DFT results

Ge<sub>3</sub>H, two-dimensional crystal, bromine replacing the outermost hydrogen by HSE06 => calculated direct band gap 0.973 eV
Al<sub>5</sub>Cu<sub>4</sub>Fe (space group C2/m) by PET-OMat-S (machine-learned potential) => formation energy from the elements -0.2 eV/atom
AlBN<sub>2</sub>(11-20) (space group R3m), 8.5 Å thick by PET-MAD-S 1.6 (machine-learned potential) => surface energy 1.3 J/m^2
ZrHfO<sub>4</sub> (space group P2<sub>1</sub>/m) by PBEsol (remark: doubtful: it includes the strain energy of another functional's geometry) => formation energy from the elements -3.6 eV/atom
MgCu4Sn (space group F-43m), neutral Mg vacancy, 24-atom cell by PBEsol => electronic density of states near the Fermi level (within about 0.4 eV) 0.332 states/eV per atom
vacancy-ordered double perovskite PtCs<sub>2</sub>Cl<sub>6</sub>, neutral Pt-site vacancy, cell size N<sub>atoms</sub> = 36 by PBEsol => average outward breathing displacement of the defect's nearest neighbours -0.065 angstrom, largest atomic shift in the host crystal 1.157 angstrom
ZrHfN<sub>2</sub> (space group P-6m2), neutral Hf-site vacancy, (0001) biaxial strain ε = -1.2%, 36-atom cell, relative to the pure elements by r2SCAN (remark: doubtful: it includes the strain energy of another functional's geometry) => ΔE<sub>f</sub> 3.7 eV
CuNiCo(100) (space group C2/m), 6.1 Å thick by PBE => calculated electronic band gap 0.0 eV
Ga<sub>2</sub>NP(11-20) (space group P3m1), 7.0 Å thick by PBEsol => ionization potential 5.3 eV
Hf2NbN3 (space group Cmcm), (001) surface, 4.5 Å film by LDA (remark: doubtful: it includes the strain energy of another functional's geometry) => surface energy 1.9 J/m^2
SiO<sub>2</sub>(110) (space group I-4), 18.8 Å thick by HSE06@PBE => CBM depth below vacuum 3.9 eV; vs experimental value: SiO2 (phase not stated): electron affinity = 0.9 eV
FeCo(010) (space group P2<sub>1</sub>/m), 16.0 Å thick by PBE => magnetic moment per atom 2.2 Bohr magnetons per atom
FeNi (space group P-6m2) by PBEsol => magnetic moment per atom 1.5 Bohr magnetons per atom; vs experimental value: Fe0.5Ni0.5 (alloy, Fm-3m): saturation moment per atom = 1.69 μB (experimental value quoted from Swartzendruber et al.)
2H-SnS<sub>2</sub> (space group P-3m1), two-dimensional crystal, 2-layer-thick film by PBEsol+D3(BJ) => hole effective mass m<sub>h</sub>* harmonically averaged over directions 0.422 m0
GaCo<sub>2</sub>As(001) (space group P2<sub>1</sub>), 4.7 Å thick by PBE => average nearest-neighbor distance 2.353 angstrom, separation of the film's two opposite outermost atomic planes 3.175 angstrom, shortest nearest-neighbor distance 2.350 angstrom
W<sub>3</sub>NbS<sub>8</sub> (space group Pmm2), neutral W-site vacancy (site 3 of 3), cell size N<sub>atoms</sub> = 24 by PBE+D3(BJ) => electronic density of states near the Fermi level (within about 0.4 eV) 0.556 states/eV per atom
Pd (space group Fm-3m) by PBEsol (remark: doubtful) => electronic density of states near the Fermi level (within about 0.4 eV) 1.621 states/eV per atom
SnSi<sub>3</sub> (space group P3m1) by PET-OMAD-S (machine-learned potential) => V/N 23 A^3/atom
marcasite-type FeSe<sub>2</sub> (space group Pnnm) by PBEsol0 => calculated largest spacing between adjacent energy levels near the Fermi level 2.359 eV, calculated energy separation between the highest filled and lowest empty states 2.359 eV; vs experimental value: band gap = 0.9 eV
Ta<sub>2</sub>NbTi<sub>2</sub>C<sub>5</sub> (space group C2/m) by PBE => electronic density of states near the Fermi level (within about 0.4 eV) 0.320 states/eV per atom
fcc Mg(001), 11.3 Å thick by PBE => calculated electronic band gap 0.0 eV; vs experimental value: bulk Mg (hex, P63/mmc): band gap = 0 eV (a metal, no gap)
SnGe3 (space group R3m), As substituting for Ge (next to 1 Ge and 3 Sn), 1 in 21 by PBE => ΔE<sub>sub</sub> 0.1 eV
CuMnAl<sub>2</sub> (space group P4/mmm), substitutional Co on the Cu site, sublattice concentration 1/8 by PBEsol => total spin moment per cell 16.25 μ_B, maximum local spin moment 2.145 μ_B
TiTe<sub>2</sub> (space group C2/m) by optB88-vdW => V/N 28 A^3/atom; vs experimental value: TiTe2 (P-3m1): volume = 26.76 Å³/atom (diffraction)